cobalt monoboride (#62) by DFT (LDA) → length of lattice vector a 5.031 Å, lattice constant b 3.029 Å, unit-cell edge length c 3.849 Å; vs experimental value: a = 5.25, b = 3.042, c = 3.956 Å (powder X-ray diffraction, on the paper's own axes)
cementite-type Pd$_{3}$Si by vdW-DF3-opt2 → V/N 14.5 A^3/atom
LiCaAlF6 (P-31c) by PBE0 → bulk elastic modulus 70 GPa
cubic thallium iodide by rVV10 → TO phonon frequency at Γ 35.9 1/cm; vs experimental value: zone-centre TO phonon 52 cm⁻¹ (CsCl type)
rhombohedral cuprous ferrite by BLYP → V/N 12.1 A^3/atom; vs experimental value: volume 11.41 Å³/atom (diffraction)
rhombohedral SbI3 (R-3) by RPBE (remark: it relaxed far from the starting structure) → V/N 77.2 A^3/atom; vs experimental value: volume 42.20 Å³/atom (diffraction)
orthorhombic lithium thioindate by PBE+D3 → length of lattice vector a 6.881 Å, lattice constant b 7.983 Å, unit-cell edge length c 6.477 Å; vs experimental value: a = 6.887, b = 8.05, c = 6.474 Å (diffraction, on the paper's own axes)
wulfenite (lead molybdate) (#88) by B3LYP (remark: the highest of several in any direction) → zone-center LO phonon frequency 900 1/cm
perovskite potassium magnesium fluoride (#221) by optB86b-vdW → bulk elastic modulus 72 GPa; vs experimental value: bulk modulus 75.1 GPa (adiabatic)
β-manganese monoboride by HSEsol → enthalpy of formation -0.20 eV atom⁻¹; vs experimental value: formation enthalpy -75.3 kJ/mol (orthorhombic, 298.15 K)
demicheleite-(Br) (bismuth sulfobromide) by r²SCAN0 → V/N 28.6 A^3/atom; vs experimental value: volume 26.00 Å³/atom (diffraction)
malayaite (SnCaSiO$_{5}$) by HSE06+D3 → static k value 18.4; vs experimental value: static permittivity 11.4 (polycrystal, microwave dielectric measurement)